Cd1 Li2 S4 Sn1 (Pmn2_1), +3.6% (001) biaxial strain, out-of-plane dimension fixed by r2SCAN meta-GGA -> static dielectric constant ε0 8
Al3 Co3 Ta1 Ti1 (P-4m2) by DFT (PBEsol) -> unit-cell parameter a 3.712 Å, unit cell dimension c 7.667 Å, crystallographic density Dx 7.649 g/cm3, mean nearest-neighbor separation 2.609 Å
ordered In0.5Al0.5As0.5P0.5 (Pmm2) by PET-OMat-S (machine-learned potential) -> cell volume per atom 25 Å3/atom
Al1 La2 O7 Ta1 (Cmmm) by MACE-MPA-0 (machine-learned potential) -> cell volume per atom 14 Å3/atom
Fe3PdN (Pm-3m) by r2SCAN meta-GGA -> N(E) within ~0.2 eV of EF 0.644 states/eV per atom, spin polarisation of the electronic states near the Fermi level -79.49 %, maximum local spin moment 2.885 Bohr magnetons
HfV4Si3 (I4/mcm) by PET-OMAD-S (machine-learned potential) (remark: without LO-TO splitting) -> highest phonon wavenumber at q = 0 (without LO–TO splitting) 485 cm^-1
Zr2TiGeO8 (Cm), +3% biaxial strain in the (100) plane by PET-OMAD-S (machine-learned potential) -> total energy per atom referenced to zero strain 14.21 meV per atom, average in-plane normal stress (+ tensile, − compressive) 5.514 GPa
rock salt tin(II) sulfide by DFT (PBEsol) (remark: without LO-TO splitting) -> highest phonon wavenumber at q = 0 (without LO–TO splitting) 39 cm^-1
MgScYO4 (Aem2), at 6 GPa by r2SCAN meta-GGA -> cell volume per atom 11 Å3/atom
CuH (P63mc) by MACE-MPA-0 (machine-learned potential) -> lowest Γ-point phonon frequency excluding acoustic modes (imaginary reported as negative) 89.55 cm^-1
beta-Pb3P2O8 by DFT (PBE) -> theoretical Eg 3.4 eV
rutile titania (P4_2/mnm) by DFT-LDA -> cell volume per atom 10 Å3/atom [experiment: volume = 10.41 Å³/atom (diffraction)]
Al1 Ga1 In4 N6 (P3m1) by GFN1-xTB (tight binding) -> lowest Γ-point phonon frequency excluding acoustic modes (imaginary reported as negative) 36.60 cm^-1
Pt6GaAs (P4/mmm) by PET-OMAD-S (machine-learned potential) -> enthalpy of formation -0.2 eV atom⁻¹
Al4 Ga1 In1 N6 (P3m1) by SevenNet-0 (machine-learned potential) (remark: without LO-TO splitting) -> highest phonon wavenumber at q = 0 (without LO–TO splitting) 777 cm^-1
GaBP2 (R3m) by DFT (PBEsol) -> cell volume per atom 16 Å3/atom
ordered CuS0.5Se0.5 (R3m) by DFT (PBE) -> N(E) within ~0.2 eV of EF 0.802 states/eV per atom, average band velocity magnitude at EF 4.760 10⁵ m/s
Co4 Fe5 Pd1 (P4/mmm) by vdW-DF-C09 (remark: doubtful: the k-mesh, or the interpolation on it, may be too coarse) -> N(E) within ~0.2 eV of EF 0.728 states/eV per atom, spin polarisation of the electronic states near the Fermi level -57.54 %
Al2 Ga3 In1 N6 (Cm) by PET-OMat-S (machine-learned potential) -> enthalpy of formation -0.7 eV atom⁻¹
Zr2S3Se (P3m1) by r2SCAN meta-GGA -> CBM effective mass 0.66 m0
Pb3 Se2 Te1 (Immm) by PET-MAD-S 1.6 (machine-learned potential) -> cell volume per atom 32 Å3/atom
Pt1 S3 Se1 Sn1, free-standing 2D crystal, uniaxial strain of +3% parallel to the shortest primitive vector by PBE0@PBE (remark: doubtful) -> VBM depth below vacuum 7.3 eV
O1 Si1 Zr1 (P4/nmm) by DFT (PBEsol) -> crystallographic density Dx 5.755 g/cm3, mean nearest-neighbor separation 2.232 Å, unit-cell parameter a 3.279 Å, unit cell dimension c 7.264 Å, average nearest-neighbor distance at the 5-coordinate O site 2.348 Å
rhombohedral BFO, under biaxial strain of -3% in the (0001) plane by DFT (PBE) (remark: not the ground state) -> unit-cell parameter a 5.403 Å, unit cell dimension c 14.11 Å, crystallographic density Dx 8.740 g/cm3, mean nearest-neighbor separation 2.035 Å, shortest Bi–neighbor distance in the first coordination shell 2.365 Å, longest Bi bond length in the first coordination shell 2.449 Å [experiment: unstrained BiFeO3 (rhombohedral R3c): density = 8.33 g/cm³ (powder, X-ray density, XRD Rietveld); unstrained BiFeO3 (rhombohedrally distorted perovskite, R3c): a = 5.579, c = 13.869 Å (ceramic, 298 K)]